formula; symmetry; system; method; remark; result; lab value
ullmannite (nickel antimony sulfide); -; (001) slab, t_film = 8.8 Å; PBEsol; -; "mean distance to the nearest neighbour 2.332 Å; distance between the film's outermost nuclei 7.423 Å; shortest distance between two atoms 2.224 Å"; -
zinc chromite (ZnCr2O4); I4_1/amd, tetragonal; N at the O position, 1-in-16 replacement; PBE; -; "net spin moment of the cell 1.001 μB; largest spin moment on one atom 2.754 μB"; -
cobalt ditelluride (CoTe2); Pnnm, orthorhombic; Cd at the Co position, 1-in-8 replacement; PBEsol; -; substitution energy 1.24 eV; -
GeTe; -; sheet; PBE; -; electron affinity 3.37 eV; -
ordered Zr0.5Ti0.5Te2; P2/m, monoclinic; isolated sheet, 2 layers thick; LDA; -; work function 5.14 eV; -
ZrHf2Se6; R-3, rhombohedral; neutral Hf monovacancy, 36-atom supercell, referenced to the pure elements; optB86b-vdW; doubtful: it includes the strain energy of another functional's geometry; formation energy 6.79 eV; -
sodium hydrosulfide (NaHS); -; (100) thin film, thickness ≈ 11 Å, indices referred to the ordered cell, Li substituted for the outermost Na; PBEsol; -; "height between the outermost atoms 9.147 Å; distance from a replaced site to the nearest atom of the rest of the film 2.421 Å"; -
Hf3N4; Fd-3m; neutral H interstitial, 28-atom cell, N-rich; r2SCAN+rVV10; doubtful: it includes the strain energy of another functional's geometry; formation energy 1.19 eV; -
TiMoN; I41md; -; PET-OMat-S (machine-learned potential); -; elastic constant C44 70.90 GPa; -
ordered Ga0.5Al0.5N (11-20); P3m1, trigonal; t_film = 4.7 Å; HSE06@PBE; -; calculated band gap 2.83 eV; -
Mo3WTeS7; Pm, monoclinic; -; LDA; -; volume 18.3 Å³ per atom; -
TaMoS4; Cm; sheet, 2 layers; optB88-vdW; -; cleavage energy 0.49 J/m²; -
Heusler SnMnNi2 (110); Fm-3m, cubic; t_film = 4.3 Å; PBE; -; work function 4.31 eV; -
cadmium diarsenide (CdAs2); I4_122, tetragonal; neutral Cd monovacancy, in the cadmium-rich limit, using a cell of 24 atoms; LDA; doubtful: it includes the strain energy of another functional's geometry; formation energy 2.07 eV; -
Ir6Pt; Immm; Co substituting for Pt, 14.3% Co; PBEsol; -; "lattice constant a 2.713 Å; lattice constant b 3.833 Å; lattice constant c 18.99 Å; mean distance from the doped site to its 12 nearest neighbours 2.690 Å; change in volume per atom -0.583 %"; -
MgPbO2; P4mm; sheet, 4 layers; rev-vdW-DF2; -; "mean distance to the nearest neighbour 2.098 Å; height between the outermost atoms 15.42 Å; mean spacing of the layers 4.611 Å"; -
Bi2ZnSe4; R-3m, rhombohedral; isolated sheet, number of layers: 1; LDA+U; -; ionization potential 5.76 eV; -
scandium(III) telluride (Sc2Te3); -; As at the Te position (6-fold site) in a sheet, 8.33% As doping; PBEsol; -; work function 5.56 eV; -
ordered Ge1.5Si1.5N4; R3, rhombohedral; Ga at the Ge position, 1-in-6 replacement; PBE; -; "net spin moment of the cell 0.999 μB; largest spin moment on one atom 0.102 μB"; -
Mo3S4Se2; -; Cl at the S position (site 3 of 4) in a sheet, 1-in-12 replacement; PBE0@PBE; -; "calculated gap between filled and empty levels 1.525 eV; net spin moment of the cell 1 μB; largest spin moment on one atom 0.568 μB"; -
Al2Ti; Cmmm, orthorhombic; neutral interstitial O, in the aluminum-rich limit, using a cell of 36 atoms; MACE-MPA-0 (machine-learned potential); doubtful; formation energy -3.18 eV; -
Sb2AsS2; C2/m; -; PBEsol; -; volume 23.2 Å³ per atom; volume = 24.04 Å³/atom (diffraction)
CuAl; R-3m, rhombohedral; Ga at the Al position, 1-in-16 replacement; PBE+D3; doubtful: it includes the strain energy of another functional's geometry; substitution energy 0.14 eV; -
SnCa6GeO2; Fm-3m, cubic; -; PBEsol+D3; -; formation energy -1.70 eV per atom; -
Ti2N2O (010); Cmc2_1, orthorhombic; t_film = 9.0 Å; LDA; -; electron affinity 2.89 eV; -
double perovskite BYNO; -; -; SevenNet-0 (machine-learned potential); -; volume 15.7 Å³ per atom; volume = 14.99 Å³/atom (diffraction)
anatase-type zirconia (110); I4_1/amd, tetragonal; t_film = 7.1 Å; RPBE; doubtful: it includes the strain energy of another functional's geometry; surface energy 1.36 J/m²; ZrO2 (monoclinic, P21/c): mean surface energy = 1.9 J/m² (surface enthalpy, derived from calorimetric data)
ordered Hf0.5Ti0.5S2; Pc, monoclinic; P at the S position (site 4 of 4), 1-in-16 replacement; optB88-vdW; doubtful: it includes the strain energy of another functional's geometry; substitution energy 2.17 eV; -
Nb5C2N3; P-6m2, hexagonal; Ti at the Nb position (next to 3 C and 3 N), 5% Ti doping; r2SCAN; -; density of states within about 0.4 eV of the Fermi level 0.436 states/eV per atom; -
Al2Ti4CN (11-20); P-3m1, trigonal; t_film = 7.6 Å; PBE; -; "mean distance to the nearest neighbour 2.215 Å; distance between the film's outermost nuclei 6.040 Å; shortest distance between two atoms 1.949 Å"; -
Cu3Au-type Pt3V (111); -; t_film = 6.7 Å; CHGNet 0.3.0 (machine-learned potential); -; surface energy 0.88 J/m²; -
Ga5InAl2As8; Cm, monoclinic; -; MACE-MPA-0 (machine-learned potential); -; "shear modulus (Hill average) 30.60 GPa; Young's modulus (Hill average) 79.43 GPa; highest zone-centre vibration of the computed cell 335.8 cm⁻¹; energy of mixing from In3Ga5As8 and Al3Ga5As8 in the Cm structure 3.039 meV/atom; Poisson's ratio (Hill average) 0.298; Vickers hardness (empirical estimate) 4.620 GPa"; -